Simulation summary

compound; symmetry; case; measured; theory; remark; volume [Å³/atom]
orthorhombic Na2GeCl4; Cmmm, No. 65; -; -; r²SCAN; -; 25.2
tetragonal Au2IrCd3; P4/mmm, No. 123; -; -; PET-OMAD-S (machine-learned potential); -; 17.5
orthorhombic Al2GaN3; Cmc21, No. 36; -; -; DFT-LDA; -; 10.7
rhombohedral Zn3Ca2Si; R-3m, No. 166; -; -; HSE; -; 19.8
orthorhombic Pb2Y; Cmcm, No. 63; -; volume 27.77 Å³/atom (diffraction); r²SCAN; -; 28.5
Cs2ZnH4; I4/mmm; -; -; PET-OMat-S (machine-learned potential); -; 19.4
YZnGa; P63mc; at 4 GPa; -; GGA-PBEsol; -; 18.5
trigonal Sc4SnSe7; P-3m1, No. 164; -; -; r²SCAN+rVV10; -; 24.7
Fr2MoCuI6; Fm-3m; -; -; GGA-PBEsol; not the ground state; 35.8
tetragonal Sc2Sr3O6; I4/mmm, No. 139; -; -; vdW-DF3-opt1; -; 14.8
Mg2HgO3; R-3m; -; -; GGA-PBEsol; -; 11.8
tetragonal SnCu2Ti; P4/mmm, No. 123; -; -; r²SCAN; -; 15.3
CaO; -; -; volume 13.95 Å³/atom (298 K, diffraction); r²SCAN; -; 13.8
tetragonal SnIn2S; I-42d, No. 122; -; -; DFT-LDA; -; 29.6
rhombohedral Zn5Mg2O7; R3m, No. 160; -; -; PET-MAD-S 1.6 (machine-learned potential); -; 11.8
trigonal AlIn2P2As; P3m1, No. 156; -1.5% biaxial strain in the (0001) plane; -; r²SCAN; -; 24.2
trigonal TiSi3C4; P3m1, No. 156; +1.6% uniaxial strain along [1-100]; -; GAM; -; 11.1
hexagonal SnCuSr; P63/mmc, No. 194; -; -; HSE; -; 27.7
L21-AlNi2Ti; -; -; -; GGA-PBEsol; -; 12.4
cubic ZnCu2Zr; Fm-3m, No. 225; -; volume 14.75 Å³/atom (diffraction); WC; -; 14.2
monoclinic MgGeSbAsO8; Cm, No. 8; -; -; vdW-DF-cx; -; 12.0
monoclinic Ge5C; P21, No. 4; -; -; HSE; -; 17.0
tetragonal Sn2InAu; P4mm, No. 99; -; -; r²SCAN; -; 24.0
hexagonal Zr6Si2Al; P-62m, No. 189; -; -; SCAN; -; 20.2
hexagonal CuRbSe; P63/mmc, No. 194; -; -; r²SCAN; -; 26.1
tetragonal Al3AsSb2; I-4m2, No. 119; +1.5% uniaxial strain along [001]; -; r²SCAN+rVV10; -; 27.2
tetragonal Na2Cs2OAt2; I4/mmm, No. 139; -; -; HSE; -; 37.7
BeMg3S4; P-43m; -; -; GGA-PBEsol; -; 20.2
tetragonal CdMgGe2P4; I-4, No. 82; -; -; GGA-PBEsol; -; 22.0
trigonal MoHfS3Te; P3m1, No. 156; at 3 GPa; -; HSE06+D3(BJ); -; 18.7
tetragonal AuIrSr4; P4/mmm, No. 123; -; -; r²SCAN; -; 33.9
monoclinic InAg4Au; P2/m, No. 10; -; -; N12; -; 17.9